Computed values

crystal	symmetry	functional	volume [Å³/atom]	observed
NaCaTlSn	F4̄3m, no. 216	PET-MAD-S 1.6 (machine-learned potential)	27.4	-
copper germanide	Pm3̄m, no. 221	PET-MAD-S 1.6 (machine-learned potential)	12.4	-
Y₄Ni₃PdAs₄	Pmm2, no. 25	DFT-PBEsol	18.2	-
B1 cadmium(II) oxide	-	PBEsol+U	12.9	volume 12.94 Å³/atom (diffraction)